Task: estimate the r2SCAN result for K2MgGe4 in F-43m.
Answer: volume 30 Å³/atom

Task: estimate the r2SCAN+rVV10 result for Na3TeF7 in Cm.
Answer: volume 14 Å³/atom

Q: What does r2SCAN give for BaMgSi in P6_3/mmc?
A: The volume is 31 Å³/atom.
Experiment gives BaMgSi (P4/nmm) a volume of 27.88 Å³/atom (diffraction).

Q: What does r2SCAN give for ScPd2Ge in Pnma?
A: The volume is 17 Å³/atom.

Task: estimate the r2SCAN result for Rb2KAlF6 in Fm-3m.
Answer: volume 16 Å³/atom

Task: estimate the PBE result for GdPdZn in P-62m.
Answer: volume 20 Å³/atom

Q: What does r2SCAN give for ZnFe2Se4 in I-42m?
A: The volume is 24 Å³/atom.

Q: What does PBE give for SrLaNiO4 in I4mm?
A: The volume is 13 Å³/atom.

Q: What does r2SCAN give for CrMoSb2O6 in R3?
A: The volume is 16 Å³/atom.

Task: estimate the r2SCAN result for RbPdAuCl4 in P-1.
Answer: volume 31 Å³/atom

Task: estimate the r2SCAN+rVV10 result for Ba(OH)2·2H2O in Cm.
Answer: volume 9 Å³/atom

Task: estimate the r2SCAN result for KNaS in P-43m.
Answer: volume 28 Å³/atom

Q: What does HSEsol give for cubic CsPbCl3 in Pm-3m?
A: The volume is 36 Å³/atom.
In the lab, it shows a volume of 35.22 Å³/atom (diffraction).

Task: estimate the r2SCAN+U+rVV10 result for MnTi2I6 in P-3m1.
Answer: volume 34 Å³/atom

Q: What does PBE give for Mg6As2O11 in P-1?
A: The volume is 11 Å³/atom.

Task: estimate the r2SCAN+rVV10 result for Cs2PbSn in C2/c.
Answer: volume 47 Å³/atom

Task: estimate the r2SCAN result for CsKSn2 in C2/c.
Answer: volume 45 Å³/atom

Task: estimate the r2SCAN result for Tl3BSe3 in P2_1/m.
Answer: volume 29 Å³/atom
In the lab, it shows a volume of 27.18 Å³/atom (diffraction).

Task: estimate the PBE result for Li3Ni8B6 in C222.
Answer: volume 10 Å³/atom

Q: What does PBE give for K2IrAs2 in Amm2?
A: The volume is 28 Å³/atom.

Task: estimate the PBE result for Ti2MnSi2 in P4/mbm.
Answer: volume 14 Å³/atom

Q: What does r2SCAN give for TmScF6 in P-6?
A: The volume is 12 Å³/atom.

Task: estimate the r2SCAN result for NaBC5 in Pm.
Answer: volume 11 Å³/atom

Task: estimate the r2SCAN+U result for InMoF6 in R-3.
Answer: volume 14 Å³/atom

Q: What does PBEsol give for TlSe-type TlInTe2?
A: The volume is 31 Å³/atom.
Measurements on TlInTe2 (I4/mcm) find a volume of 32.28 Å³/atom (diffraction).

Task: estimate the PBE result for LiMgCl3 in Cmc2_1.
Answer: volume 24 Å³/atom

Task: estimate the r2SCAN result for CeOF in P4/nmm.
Answer: volume 16 Å³/atom

Task: estimate the r2SCAN result for RbNaCO3 in P6_3/mmc.
Answer: volume 14 Å³/atom

Task: estimate the r2SCAN result for CaAl2O(BO3)2 in R-3c.
Answer: volume 13 Å³/atom

Q: What does r2SCAN+rVV10 give for HfZr2I6 in P2_1/m?
A: The volume is 32 Å³/atom.

Task: estimate the r2SCAN result for Si3ON3F in Pm.
Answer: volume 14 Å³/atom

Q: What does r2SCAN+rVV10 give for RbMnO2 in Cmcm?
A: The volume is 19 Å³/atom.